tetragonal hafnium dihydride by LDA (VWN) (remark: doubtful) → average Fermi velocity 4.992 10⁵ m/s
Mn2IrPt(001) (space group C2/m), 4.3 Å film by PBE (remark: not the ground state) → theoretical energy band gap 0.00 eV
calcium chromite (CaCr2O4) (space group I41/amd) by LDA → largest atomic spin magnetic moment 2.829 μB; vs measured: CaCr2O4 (Pnma): ordered moment = 2.88 μB (for Cr, 1.5 K, neutron powder diffraction)
gallium(III) phosphide (GaP), (110) surface, 7.7 Å film by r2SCAN → theoretical energy band gap 1.45 eV; vs measured: GaP (F-43m): band gap = 2.25 eV (p-type)
BiSbS3 (space group Cm) by GW (G0W0@PBE) → theoretical energy band gap 1.35 eV
Te, (10-11) film, about 10 Å thick by PBE → WF 4.31 eV
Bi3Se4 (space group R-3m) by PBE+D3 → formation energy from the elements -0.33 eV per atom; vs measured: formation enthalpy = -204.5 kJ/mol (powder, 298 K, EMF of concentration cells)
W2Se3Te (space group P3m1), neutral vacant W site (next to 6 Se), 24-atom cell by LDA (remark: doubtful) → net μ_spin per cell 0.431 μB, largest atomic spin magnetic moment 0.048 μB